{"compound": "F6RbRhSr", "space_group": "No. 216", "method": "GW (G0W0 from r²SCAN)", "calculated E_g^dir [eV]": 6.207}
{"compound": "C22H18O2", "space_group": "No. 2", "system": "at 2 GPa", "method": "HSE06+D3(BJ)", "calculated E_g^dir [eV]": 3.026}
{"compound": "NaAlSiO4", "space_group": "I-4", "method": "rSCAN", "calculated E_g^dir [eV]": 5.684}
{"compound": "cubic BTO", "system": "biaxial ε_∥ = -2.4%, (001) plane", "observed": "unstrained BaTiO3 (Pm-3m): band gap = 3.41 eV (thermal gap from high-temperature equilibrium conductivity (above 600 C), conductivity minimum vs PO2)", "method": "GW (G0W0 from PBE)", "calculated E_g^dir [eV]": 3.226}
{"compound": "GaHg2NaSSe3", "space_group": "No. 8", "method": "GW (G0W0 from HSE06)", "calculated E_g^dir [eV]": 1.445}
{"compound": "AsCdP", "space_group": "No. 5", "method": "BEEF-vdW", "calculated E_g^dir [eV]": 1.079}
{"compound": "Be3Cd4S6Se", "space_group": "No. 160", "method": "HSE06 hybrid DFT", "calculated E_g^dir [eV]": 2.470}
{"compound": "As2CLi2", "space_group": "No. 139", "method": "DFT (PBEsol)", "calculated E_g^dir [eV]": 0.653}
{"compound": "HfO6Pb2Sn", "space_group": "No. 123", "method": "evGW@r²SCAN", "calculated E_g^dir [eV]": 3.000, "median of the energy distribution of optical transitions [eV]": 7.041}
{"compound": "LaYSn2Sb2O12", "space_group": "P31m", "method": "r²SCAN0", "calculated E_g^dir [eV]": 4.754}
{"compound": "Au3NaS2Se2Zr", "space_group": "No. 35", "method": "r²SCAN0+SOC", "calculated E_g^dir [eV]": 1.847, "median of the energy distribution of optical transitions [eV]": 5.853}
{"compound": "Cd3Se4Te4Zn5", "space_group": "No. 160", "method": "N12", "remark": "doubtful: the gap is so narrow that the bands may be crossed or inverted", "calculated E_g^dir [eV]": 0.063}
{"compound": "N", "space_group": "P42/mnm", "observed": "N2 (Pa-3): optical gap = 8.5 eV (film, 6 K, VUV absorption)", "method": "vdW-DF-cx", "calculated E_g^dir [eV]": 6.718}
{"compound": "HfK2Li2S4", "space_group": "No. 12", "system": "+2.25% shear, axes [010] and [001]", "method": "HSE06 hybrid DFT", "calculated E_g^dir [eV]": 2.459, "energy difference ΔE with respect to the unstrained lattice [meV atom⁻¹]": 0.482, "shearing stress (τ) [GPa]": 0.319}
{"compound": "HgS5SeZn5", "space_group": "No. 156", "method": "HSE06 hybrid DFT", "calculated E_g^dir [eV]": 2.057, "median of the energy distribution of optical transitions [eV]": 7.226}
{"compound": "GeO6ScTa", "space_group": "No. 102", "method": "revPBE0", "calculated E_g^dir [eV]": 4.821}